Computed values

formula; symmetry; case; theory; remark; result; measured
Ag7Cu2; No. 162; -; HSE; -; density of states within about 0.2 eV of the Fermi energy 0.211 states/eV per atom; -
1T-GeS2; No. 164; -; LDA; doubtful: it includes the strain energy of another functional's geometry; energy relative to the P3121 phase -31.04 meV per atom; -
Cd3ZnSeTe3; P3m1; -; MVS; -; hole conductivity effective mass (directional harmonic mean) 0.419 m_e; -
As2B3GaN2; No. 187; -; rev-vdW-DF2; -; ΔE_f 1.6 eV/atom; -
C6FeP6Sn2; No. 162; -; r²SCAN+rVV10; -; ΔE_f 1.1 eV/atom; -
Lu2O3; No. 63; -; MVS; -; calculated minimum direct energy gap 3.373 eV; Lu2O3 (Ia-3): band gap 5.5 eV
Ge2H4O2SSe; No. 7; at a pressure of 2 GPa; r²SCAN+D3(BJ)-ATM; -; calculated minimum direct energy gap 3.049 eV; -
CdZnSe2; Pmc21; -; PET-OMAD-S (machine-learned potential); -; ΔE_f -0.6 eV/atom; -
KNa4Cl5; Immm; -; mBEEF; -; V/N 24 Å³/atom; -
YHCl2; P63/mmc; -; r²SCAN+D3(BJ); -; CBM effective mass 1.55 m_e; -
chalcopyrite AgAlS2; -; -1% (100) biaxial strain; r²SCAN; -; V/N 21 Å³/atom; unstrained AgAlS2 (I-42d): volume 20.80 Å³/atom (diffraction)
CdHgSe8Si2Tl4; No. 111; -; GW (G₀W₀@r²SCAN); -; "calculated minimum direct energy gap 1.670 eV; median photon energy of the optical transitions 5.164 eV"; -
C12H16NiO2Se8; P-1; on the lattice of C12H16NiO2S8; rVV10; doubtful; hole conductivity effective mass (directional harmonic mean) 1.973 m_e; -
Pb2SeTe4Zn3; No. 71; -; GGA-PBEsol; -; V/N 26 Å³/atom; -
Ga2InP2Sb; No. 44; +1% (010) biaxial strain; r²SCAN; -; "first-shell Sb bond distance (max.) 2.766 Å; relative change in the (010) interplanar spacing -0.532 %"; -
MAX-phase CGaV2; -; -; r²SCAN+rVV10; -; V/N 12 Å³/atom; -
CoNiCu3; Cm; -; GGA-PBEsol; -; ΔE_f 0.0 eV/atom; -
Hf4S7Se3Sn; No. 156; -; r²SCAN+D3(BJ); -; ΔE_f -1.5 eV/atom; -
C6H4ClP3; No. 2; -; rVV10; -; V/N 14 Å³/atom; -
AsB4N2P; No. 8; -; PET-OMat-S (machine-learned potential); without LO-TO splitting; highest-frequency Γ mode without LO–TO splitting 1183 cm⁻¹; -
VCd3; Pm-3m; on the lattice of NbCd3; LDA; -; net magnetic moment μ 0.0 μB per atom; -
Rh3Te2; R32; -; WC; doubtful: it includes the strain energy of another functional's geometry; ΔE_f -0.2 eV/atom; -
Br3CsPb; No. 63; +2% strain along [100], no Poisson relaxation; HSE; -; calculated bandgap energy 3.6 eV; -
Pb2HgSTeSe; Cm; -; MACE-MPA-0 (machine-learned potential); -; ΔE_f -0.3 eV/atom; -
GeInP; No. 156; +0.75% (0001) biaxial strain; GGA-PBEsol; -; V/N 25 Å³/atom; -
BiPd5; No. 67; -; r²SCAN; -; V/N 16 Å³/atom; -
C4Hf5Se; No. 166; -; SevenNet-0 (machine-learned potential); -; "polycrystalline shear modulus in the Voigt-Reuss-Hill approximation 110.0 GPa; modulus of elasticity (Hill average) 280.9 GPa; single-crystal elastic constant C11 354.4 GPa; single-crystal elastic constant C12 110.6 GPa; single-crystal elastic constant C13 145.6 GPa; single-crystal elastic constant C33 378.8 GPa"; -
RhCo7; P-6m2; -1.2% biaxial strain in the (11-20) plane; HSE; -; net magnetic moment μ 1.8 μB per atom; -
Al2LaSi2; No. 164; -; BEEF-vdW; -; bulk modulus B_0 74 GPa; -
C6N4; No. 14; +0.8% (010) biaxial strain; HSE06+D3(BJ); -; calculated minimum direct energy gap 3.049 eV; -
CoMoNbRu; No. 216; -; GGA-PBEsol; doubtful; net magnetic moment μ 0.1 μB per atom; -
FeCoPtAu5; Pmm2; -; GGA-PBEsol; -; "density of states within about 0.2 eV of the Fermi energy 0.615 states/eV per atom; DOS spin polarization near E_F -53.19 %; polycrystalline shear modulus in the Voigt-Reuss-Hill approximation 42.51 GPa; modulus of elasticity (Hill average) 118.6 GPa; largest atomic spin magnetic moment 3.038 μ_B; Hill-averaged Poisson ratio 0.395"; -